Calculated properties

| Crystal | Space group | Method | Result | observed |
|---|---|---|---|---|
| lithium zinc orthogermanate | Cmc21, No. 36 | r²SCAN | ΔEf -2.04 eV per atom | - |
| disodium carbonate | Cc, No. 9 | r²SCAN | volume per atom 11.2 Å³/atom | Na2CO3 (C2/m): volume 11.39 Å³/atom (110 K, diffraction) |
| antimony selenide bromide | Pnma, No. 62 | HSE | theoretical minimum direct band gap 2.07 eV; crystal density 4.85 g cm⁻³; decomposition energy (negative if stable) -19 meV per atom | density 5.57 g/cm³ (298 K, X-ray) |
| Zn2TeO3F2 | P21/m, No. 11 | a learned potential, on a structure that the potential relaxed and DFT didn't | MLIP-relaxed volume (no DFT relaxation) 13.74 Å³/atom; E_f (MLIP energy and geometry, not DFT-relaxed) -1.869 eV per atom; MLP-predicted formation energy with respect to competing phases for a structure relaxed by the MLP only, without DFT 49 meV per atom | - |